With PBE, we obtain for the (100) surface of IrNiSi2 (space group Pmn21) (3.5 Å film) a mean nearest-neighbor separation of 2.245 Å, a slab thickness between the outermost nuclei of 1.815 Å and a minimum interatomic distance of 2.223 Å.

Calculations on a ZnSnO3(001) slab (space group C2/m, no. 12) (17.6 Å film) with r2SCAN yield an IP of 7.97 eV.

With RPBE, we obtain for InSb a compression modulus of 34 GPa. Experimentally, it has a bulk modulus of 46.9 GPa.

Calculations on the (0001) surface of alpha-quartz GeO2 (space group P3221) (5.6 Å film) with LDA yield a mean nearest-neighbor separation of 1.694 Å, a slab thickness between the outermost nuclei of 4.494 Å and a minimum interatomic distance of 1.629 Å.

With r²SCAN+rVV10, we obtain for a sheet of alpha-ZrNI (space group Pmmn, no. 59) (2 layers) a CBM effective mass of 0.30 m_0.

Calculations on Ni3Si (space group Pm-3m, no. 221) with RPBE (remark: doubtful) yield a D(E) averaged from about 0.2 eV below to about 0.2 eV above E_F of 0.464 states/eV per atom.

Calculations on InAl2AsSb2 (space group P3m1) with PBE yield an a-axis lattice constant of 4.381 Å, a length of lattice vector c of 10.80 Å, a ρ of 4.505 g cm⁻³, a mean nearest-neighbor separation of 2.661 Å and a minimum interatomic distance of 2.621 Å.

With PBE, we obtain for the (11-20) surface of SnSiGe2 (space group R3m) (4.2 Å film, hydrogen-capped) a nucleus-to-nucleus film thickness excluding hydrogen atoms of 2.173 Å and a shortest distance between non-H atoms of 2.411 Å.

With PBEsol, we obtain for a neutral Ga-on-In antisite in InGaNSb (space group R3m) (28-atom cell) a D(E) averaged from about 0.4 eV below to about 0.4 eV above E_F of 0.250 states/eV per atom.

Calculations on a CsRbH2(11-20) slab (space group R-3m, no. 166) (11.0 Å film) with HSE06@PBE yield a theoretical energy gap of 2.95 eV.

With rVV10, we obtain for a Fe_Mo center (site 1 of 3) in WMo3S4Te4 (space group P3m1, no. 156) (1 in 9) a substitutional energy of 1.97 eV.

Calculations on a C_N center (site 3 of 4) in alpha-Si3N4 (space group P31c, no. 159) (1 in 16) with PBE yield a theoretical largest gap near E_F of 3.321 eV. As measured, undoped Si3N4 (P31c) has an optical gap of 5.6 eV (powder, diffuse reflectance edge).